Computed values

| Compound | Space group | Case | Method | Result | measured |
|---|---|---|---|---|---|
| Sc2Pt2Sn | Immm | - | r²SCAN | ρ 10.24 g/cm3; formation energy with respect to competing phases 133 meV atom⁻¹; cohesive energy per atom 5.59 eV/atom; total DOS at the Fermi energy 0.51 per eV per atom | - |
| Th2AlH4 | I4/mcm, tetragonal | - | r²SCAN | volume per atom 14 Å³ per atom | - |
| 1T-tantalum(IV) selenide | P-3m1, trigonal | - | rev-vdW-DF2 | formation energy from the elements -0.8 eV/atom | - |
| GdNi2As2 | P4/nmm, tetragonal | - | r²SCAN | formation energy from the elements -0.8 eV/atom | - |
| SrLu2O4 | P2/m | - | r²SCAN | formation energy from the elements -3.5 eV/atom | - |
| Na2RuSbO6 | R-3, rhombohedral | transition: Néel | r²SCAN fit to orders | mean-field Néel temperature T_N from energy mapping 1076 K; Curie-Weiss temperature from energy mapping -1076 K; magnon bandwidth W from a fit to the energies of magnetic configurations 202 meV; magnon velocity from energy mapping 69.8 km s⁻¹ | - |
| face-centered cubic elemental rubidium | - | - | r²SCAN | volume per atom 95 Å³ per atom | Rb (Im-3m): volume = 88.14 Å³/atom (77 K, diffraction) |
| Tl3InCl6 | P-3 | - | HSEsol | computed Eg (direct) 4.46 eV; ρ 4.39 g/cm3; formation energy with respect to competing phases 12 meV atom⁻¹ | - |
| Ba2Co2O5 | Pba2, orthorhombic | - | r²SCAN+U | Js 0.00 T; energetic preference for ferromagnetism over the lowest-lying alternative ordering -150 meV per magnetic atom | - |
| Re5Si3 | I4/mcm, tetragonal | - | r²SCAN | ρ 15.59 g/cm3; cohesive energy per atom 6.57 eV/atom; total DOS at the Fermi energy 0.62 per eV per atom | Re5Si3 (phase not stated): density = 15.44 g/cm³ (X-ray) |
| ScZr2Si3 | Cmcm, orthorhombic | - | PBE | modulus of rigidity (G) 81 GPa; elastic modulus (E) 200 GPa | - |
| Cs2NiAs2 | Cmcm, orthorhombic | - | r²SCAN | volume per atom 33 Å³ per atom | - |
| NaYSn | P63/mmc | - | PBE | magnetic moment per atom 0.0 μ_B/atom | - |
| SrFe2O4 | Cm, monoclinic | - | a learned potential, on a structure that the potential relaxed and DFT didn't | MLIP-relaxed volume (no DFT relaxation) 14.37 Å³ per atom; ΔEf with both energy and relaxation from an ML potential instead of DFT -2.158 eV/atom; machine-learned force field energy above the hull of competing phases (MLFF-optimised geometry, not optimised by DFT) 50 meV atom⁻¹ | SrFe2O4 (P21/c): volume = 14.32 Å³/atom (diffraction) |
| Rb2PdSe2 | Immm | - | r²SCAN | formation energy from the elements -1.0 eV/atom | - |
| LiCaAsO4 | I-4 | - | r²SCAN | formation energy from the elements -2.3 eV/atom | - |